compound	space group	system	functional	remark	result	expt.
cubic diamond (C)	-	(111) slab, hydrogen-terminated film, 8.2 Å thick	HSE06	-	E_vac − E_VBM 4.31 eV	-
FeAsS	P21/c	-	LDA	-	average volume per atom 13.6 Å^3/atom	volume = 14.62 Å³/atom (diffraction)
CrAu4	I4/m	-	PBEsol	-	density of electronic states g(E) within roughly 0.2 eV on either side of the Fermi level 0.503 states/eV per atom; spin polarization near the Fermi level 27.78 %; largest atomic spin magnetic moment 3.613 Bohr magnetons	ordered moment = 3.2 μB (Au4X structure, for Cr, literature magnetic measurement)
ordered Ga0.5Al0.5As0.5Sb0.5	Cm, No. 8	Hg substituting for Ga (HgGa) (next to 2 As and 2 Sb), on 1 of 8 sublattice sites	r2SCAN	doubtful: it includes the strain energy of another functional's geometry	substitutional energy 1.10 eV	-
In4GaP3Sb2	R3m	(11-20) surface, 4.3 Å film	PBEsol	-	theoretical electronic band gap 1.50 eV	-
Fe3Co3Ni2Pd intermetallic	P31m, No. 157	-	EAM (force field)	-	average volume per atom 11.7 Å^3/atom	-
LiCd	Fd-3m	(111) surface, 11.2 Å film	LDA	-	work function φ 3.22 eV	-
ordered Ga0.25Al0.75N	P-43m, No. 215	neutral Al-site vacancy (VAl), supercell of 32 atoms	r2SCAN	-	cell spin magnetic moment 3 Bohr magnetons; largest atomic spin magnetic moment 0.469 Bohr magnetons	-
tin platinum sulfide SnPt2S6	P-31m, No. 162	free-standing 2D crystal, thickness 1 layer	r²SCAN+D3(BJ)	-	electron affinity χ 4.43 eV	-
ordered Sn0.5Ge0.5Bi2Se2Te2	-	neutral Te-site vacancy (VTe) (site 4 of 4) in a sheet, supercell of 28 atoms	r2SCAN	doubtful	work function φ 5.06 eV	-
Cu2WP2Cl2	Fmm2, No. 42	free-standing 2D crystal, number of layers: 2	r²SCAN+D3(BJ)	doubtful	electron affinity χ 3.71 eV	-
(11-20) ordered Cd0.5Hg0.5Te surface	P3m1, No. 156	9.2 Å thick film	optB86b-vdW	-	E_vac − E_VBM 5.31 eV	-